Calculated properties

At the GGA-PBEsol level, Fe3Co6InAl2 (Immm, no. 71) ((001) plane strained biaxially by -3.6%, remaining dimensions unchanged) (remark: doubtful) shows an energy relative to the unstrained cell of 52.02 meV/atom.

According to GGA-PBE, Zr3TiSe8 (Amm2, no. 38) (remark: without LO-TO splitting) has a highest zone-center phonon frequency of 291 cm⁻¹.

At the r²SCAN level, Pd2Si (Fm-3m) shows a bulk modulus of 176 GPa.

According to PET-OMat-S (machine-learned potential), NiZrF6 (Fm-3m, no. 225) has a shear modulus (Hill average) of 35.72 GPa, a Young's modulus (Hill average) of 93.92 GPa, an elastic constant C11 of 195.3 GPa, an elastic constant C12 of 28.99 GPa and an elastic constant C44 of 18.63 GPa.

According to GGA-PBEsol, KAg2PS4 (I-42m, no. 121) (remark: without LO-TO splitting) has a highest zone-center phonon frequency of 515 cm⁻¹.

At the PET-OMat-S (machine-learned potential) level, CsRbSnBr6 (F-43m, no. 216) shows a formation energy of -1.38 eV per atom.

According to PBE+D3(BJ), Cu3AgI4 (P-43m, no. 215) has a calculated smallest direct gap of 1.108 eV.

At the GGA-PBEsol level, InAlPAs (Pmm2, no. 25) (uniaxial strain ε = +1% along [001]) shows a longest distance from As to its first shell of neighbours of 2.604 Å and a mean transverse strain of -0.340 %.

According to r2SCAN+rVV10, W3MoS8 (P-6m2) (+1% uniaxial strain along [1-100]) (remark: without LO-TO splitting) has a highest zone-center phonon frequency of 471 cm⁻¹.

According to PET-OMat-S (machine-learned potential), 6H-silicon carbide (P63mc, no. 186) (uniaxial strain ε = -1.5% along [0001]) has an energy relative to the unstrained cell of 4.065 meV/atom and a uniaxial stress, positive in tension of -8.204 GPa.

At the GGA-PBEsol level, MnFeAs (P-62m, no. 189) shows a largest spin moment on one atom of 3.110 μB. Experiment gives MnFeAs (tetragonal, P4/nmm) an ordered moment of 3.6 μB (for Mn, 290 K).

According to PBE+U, Zn2FeO3F (R-3c) has a net magnetic moment of 0.00 μB per atom.

At the GGA-PBEsol level, HfZrTi2O8 (P2) (+1.5% uniaxial strain along [010]) shows a hole mass (harmonic mean over directions) of 1.553 m_e, an energy relative to the unstrained cell of 0.963 meV/atom and a uniaxial stress, positive in tension of 2.070 GPa.

At the LDA level, HfZrCl8 (P2, no. 3) shows a calculated smallest direct gap of 3.490 eV.

According to r²SCAN, Ba2ZrTiO6 (P4/mmm, no. 123) (uniaxial strain ε = +1% along [001]) has a volume of 13.9 Å³ per atom.

At the PET-OMAD-S+D3(BJ) (machine-learned potential) level, Li2NbBiO6 (R-3, no. 148) (uniaxial strain ε = -0.75% along [0001]) shows a volume of 10.9 Å³ per atom.

At the r²SCAN level, post-perovskite calcium iridate shows a density of states within about 0.2 eV of the Fermi level of 0.272 states/eV per atom, a spin polarisation near the Fermi level of -80.36 % and a largest spin moment on one atom of 0.627 μB.

According to PBE+D3(BJ), AlB2As3 (P-6m2, no. 187) (pressure: 4 GPa) has a lattice constant a of 3.349 Å, a lattice constant c of 20.17 Å, a density of 4.633 g/cm³, a mean distance to the nearest neighbour of 2.074 Å, a shortest distance from B to its first shell of neighbours of 1.934 Å and a longest distance from B to its first shell of neighbours of 2.104 Å.

At the PET-OMat-S (machine-learned potential) level, Cs2AgSbCl6 double perovskite (Fm-3m) (+3% biaxial strain in the (001) plane, other dimensions held) shows an energy relative to the unstrained cell of 7.421 meV/atom and a mean in-plane stress, positive in tension of 1.108 GPa.

At the PBE+SOC level, a 2D form of LiTa2S4 shows a work function of 5.73 eV.

At the r²SCAN level, CrNiAs (P-62m, no. 189) ([11-20], [1-100] shear strain component = +2.25%) shows a net magnetic moment of 1.04 μB per atom. As measured, unstrained CrNiAs (P-62m) has a saturation moment per atom of 0.3713 μB (powder, 4.2 K, SQUID magnetometry).

According to GGA-PBE, HfTaCN (P3m1) has a volume of 11.9 Å³ per atom.

According to rev-vdW-DF2, zinc-blende gallium(III) arsenide (F-43m, no. 216) ((001) biaxial strain, ε = -2%) has a volume of 22.8 Å³ per atom. Experiment gives unstrained GaAs (F-43m) a volume of 22.59 Å³/atom (diffraction).

At the GGA-PBE level, CdZnO2 (P3m1, no. 156) shows a lattice constant a of 3.433 Å, a lattice constant c of 17.02 Å, a density of 6.019 g/cm³ and a mean distance to the nearest neighbour of 2.058 Å.